{"formula": "BaSrHf2O6", "sg": "Cmmm, #65", "case": "N_O (site 2 of 3), 16.7% N substitution", "xc": "GGA-PBEsol", "remark": "doubtful", "average distance from the dopant site to its 2 nearest neighbors [Å]": 2.142}
{"formula": "scheelite SrWO4", "sg": "I4_1/a, #88", "case": "(001) facet, d_slab = 5.9 Å", "xc": "GGA-PBEsol", "surface formation energy [J/m2]": 0.44}
{"formula": "CrSi", "sg": "P6_3/mmc, #194", "case": "(11-20) facet, d_slab = 8.3 Å", "experimental value": "CrSi (P213): work function = 3.47 eV (298 K)", "xc": "GGA-PBE", "vacuum work function [eV]": 4.80}
{"formula": "Au3Ag", "sg": "C2/m", "case": "(010) surface, 7.2 Å film", "xc": "PW91", "electronic density of states near the Fermi level (within about 0.2 eV) [states/eV per atom]": 0.285}
{"formula": "CuMgS2", "sg": "C2/m", "case": "(100) surface, 10.0 Å film", "xc": "GGA-PBEsol", "surface formation energy [J/m2]": 0.50}
{"formula": "LaCd4", "sg": "Fmmm", "xc": "GGA-PBEsol", "atomic volume [Å^3/atom]": 24.7}
{"formula": "Ta2Si", "sg": "I4/mcm", "case": "Ge substituting for Si, 1 in 8", "xc": "LDA", "electronic density of states near the Fermi level (within about 0.4 eV) [states/eV per atom]": 0.592}
{"formula": "TiNbGe2Si2", "sg": "C2, #5", "case": "(100) facet, d_slab = 4.3 Å", "xc": "GGA-PBE", "nearest-neighbor distance averaged over all atoms [Å]": 2.580, "distance between the top and bottom atomic planes of the slab [Å]": 3.201, "smallest interatomic separation [Å]": 2.552}
{"formula": "SiGe3O8", "sg": "C2", "case": "Cl substituting for O (site 2 of 4), 12.5% Cl", "xc": "GGA-PBEsol", "calculated largest eigenvalue gap in the neighborhood of the Fermi level [eV]": 1.477, "calculated gap between the highest occupied and lowest unoccupied levels [eV]": 0.429}
{"formula": "MoW3O12", "sg": "Im-3m, #229", "xc": "r²SCAN", "K0 [GPa]": 250}
{"formula": "TaNbP2", "sg": "Pc, #7", "case": "(010) facet, d_slab = 9.4 Å", "xc": "WC", "vacuum work function [eV]": 3.93}
{"formula": "ZnTe", "experimental value": "volume = 28.22 Å³/atom (diffraction)", "xc": "RPBE", "atomic volume [Å^3/atom]": 30.5}
{"formula": "LiC", "sg": "Immm, #71", "case": "neutral Vac_Li, in-plane strain: -1.2% biaxial, plane: (001), cell size: 32 atoms, μ_Li at the Li-rich limit", "xc": "PET-OMat-S+D3(BJ) (machine-learned potential)", "ΔEf [eV]": 3.04}
{"formula": "Ga2ScN3", "sg": "P6_3mc, #186", "case": "neutral F_i, 48-atom cell, chemical potentials of the pure elements", "xc": "GGA-PBEsol", "remark": "doubtful: it includes the strain energy of another functional's geometry", "ΔEf [eV]": -1.31}
{"formula": "Zr2AlN", "sg": "P63/mmc", "case": "(10-10) surface, 11.3 Å film", "xc": "GGA-PBEsol", "remark": "doubtful: it includes the strain energy of another functional's geometry", "surface formation energy [J/m2]": 2.52}
{"formula": "TiReFeCo", "sg": "P4mm, #99", "xc": "PET-OMat-S (machine-learned potential)", "K0 [GPa]": 177}